{"formula": "Po", "sg": "No. 166", "xc": "PET-MAD-S 1.6 (machine-learned potential)", "atomic volume [Å^3/atom]": 37, "expt.": "volume 36.61 Å³/atom (diffraction)"}
{"formula": "Sr5CaO6", "sg": "No. 12", "xc": "MACE-MPA-0 (machine-learned potential)", "atomic volume [Å^3/atom]": 17}
{"formula": "Ge3Sn4", "sg": "No. 164", "xc": "PBEsol", "atomic volume [Å^3/atom]": 24}
{"formula": "Zr5Mn3", "sg": "No. 123", "xc": "LDA", "atomic volume [Å^3/atom]": 16}
{"formula": "Sn3Te4", "sg": "R-3m", "case": "+1.5% biaxial strain in the (0001) plane", "xc": "LDA", "atomic volume [Å^3/atom]": 31}
{"formula": "AuVS2", "sg": "R-3m", "case": "at 20 GPa", "xc": "revTPSS", "atomic volume [Å^3/atom]": 14, "expt.": "AuVS2 (P63/mmc) at ambient pressure: volume 16.49 Å³/atom (diffraction)"}
{"formula": "NdScSb", "sg": "I4/mmm", "xc": "PBEsol", "atomic volume [Å^3/atom]": 27}
{"formula": "MnAl", "sg": "No. 123", "case": "+3% uniaxial strain parallel to [110]", "xc": "r²SCAN", "atomic volume [Å^3/atom]": 14}
{"formula": "CoNi3S4", "sg": "No. 215", "xc": "SOGGA", "atomic volume [Å^3/atom]": 16}
{"formula": "Hf2MnRu3", "sg": "No. 166", "xc": "PET-OMat-S (machine-learned potential)", "atomic volume [Å^3/atom]": 16}
{"formula": "CsCl-type FeSi", "case": "+0.5% isotropic strain within the (111) plane", "xc": "PET-MAD-S 1.6 (machine-learned potential)", "atomic volume [Å^3/atom]": 10}
{"formula": "C8H18N2Te4", "sg": "No. 12", "case": "-1.5% isotropic strain within the (100) plane", "xc": "rVV10", "atomic volume [Å^3/atom]": 14}
{"formula": "Ni2HfGe2", "sg": "I4/mmm", "xc": "r²SCAN", "atomic volume [Å^3/atom]": 14}
{"formula": "Ru2PO5", "sg": "I41/amd", "xc": "SCAN+rVV10", "atomic volume [Å^3/atom]": 11}
{"formula": "HfTiNi2Si2", "sg": "Amm2", "case": "+3% biaxial strain in the (001) plane", "xc": "SevenNet-l3i5 (machine-learned potential)", "remark": "doubtful: it relaxed to a cell whose proportions differ from the given one's by over 8%", "atomic volume [Å^3/atom]": 15}
{"formula": "Ti2WRu3Si3", "sg": "Amm2", "xc": "r²SCAN", "atomic volume [Å^3/atom]": 14}
{"formula": "NaGaCr2O8", "sg": "C2/m", "xc": "SevenNet-l3i5 (machine-learned potential)", "atomic volume [Å^3/atom]": 14}
{"formula": "Hf6CoGa2", "sg": "P-62m", "case": "at 12 GPa", "xc": "PBEsol", "atomic volume [Å^3/atom]": 17}
{"formula": "Ag3Cu2NiSn2", "sg": "No. 160", "xc": "r²SCAN", "atomic volume [Å^3/atom]": 16}
{"formula": "ZnS", "sg": "P63mc", "case": "+2% biaxial strain in the (0001) plane", "xc": "Stillinger-Weber (force field)", "atomic volume [Å^3/atom]": 20, "expt.": "unstrained ZnS (8-layer polytype, P63mc): volume 19.71 Å³/atom (diffraction)"}
{"formula": "Ba2Ca2Zn2AsPBi2", "sg": "No. 8", "xc": "HSE06", "atomic volume [Å^3/atom]": 30}
{"formula": "Ba2AlSnP", "sg": "No. 11", "xc": "LDA", "atomic volume [Å^3/atom]": 33}
{"formula": "Np", "sg": "No. 129", "case": "+3.6% isotropic strain within the (001) plane", "xc": "HSE06", "atomic volume [Å^3/atom]": 18, "expt.": "unstrained Np (Pnma): volume 19.22 Å³/atom (diffraction)"}
{"formula": "CdN3", "sg": "No. 14", "xc": "PET-OMat-S+D3(BJ) (machine-learned potential)", "atomic volume [Å^3/atom]": 15}